First-principles data

## monoclinic Ba2SiOSe3 (P21/m, no. 11)
PBEsol results
formation energy from the elements: -1.8 eV atom⁻¹

## rhombohedral SnHfSi4CGe5 (R3, no. 146)
PBEsol results
reflectance R at λ = 589 nm: 57.76 %
refractive index at a wavelength of 589 nm: 3.657
589 nm extinction coefficient: 3.597
refractive index at a wavelength of 193 nm: 0.878
193 nm extinction coefficient: 2.452

## rhombohedral SnMgS3 (R-3, no. 148)
PBE0 results
calculated smallest valence-to-conduction band gap at the same k-point: 3.249 eV

## chalcopyrite LiInSe2 (I-42d)
r2SCAN results
volume: 26 Å³ per atom

## orthorhombic V2TiHfN4 (Pmm2, no. 25), uniaxial strain ∥ [001]: +0.8%
PET-OMat-S (machine-learned potential) results
total energy per atom referenced to zero strain: 0.779 meV per atom
tension-positive uniaxial stress: 2.994 GPa

## hexagonal calcium iridate (P6322, no. 182), biaxial ε∥ = +1%, (0001) plane
LDA results
calculated E_gap: 0.0 eV
measured: unstrained CaIrO3 (post-perovskite, Cmcm): band gap = 0.34 eV (resistivity)

## rhombohedral disodium oxide (R-3m, no. 166)
r2SCAN results
volume: 16 Å³ per atom
measured: Na2O (Fm-3m): volume = 14.25 Å³/atom (diffraction)

## rhombohedral MoTi5CrN7 (R3m, no. 160)
PBEsol results
net spin moment: 0.1 μB/atom